Simulation summary

HSE06 predicts that TiV$_{3}$O$_{9}$ in C2/m has a volume of 12.0 Å³ per atom.

r²SCAN+rVV10 predicts that Cu$_{4}$TiS$_{4}$ in I-42m has a volume of 16.9 Å³ per atom.

r2SCAN predicts that Ca$_{2}$Au$_{2}$Al in C2/c has a volume of 23.3 Å³ per atom.

r2SCAN gives strontium disulfide in I4/mcm a volume of 24.0 Å³ per atom.

r2SCAN predicts that Fe$_{4}$Ni$_{3}$ in I4/mmm has a volume of 11.3 Å³ per atom.

r2SCAN gives MoRu$_{4}$Ga$_{3}$ in Im-3m a volume of 13.8 Å³ per atom.

r²SCAN+U predicts that sodium hexafluorochromate(III) in P2$_{1}$/c has a volume of 12.1 Å³ per atom. When Na3CrF6 (P21/c) is measured, the volume is 12.39 Å³/atom (diffraction).

r²SCAN+rVV10 predicts that ThNiIn in P-62m has a volume of 21.1 Å³ per atom.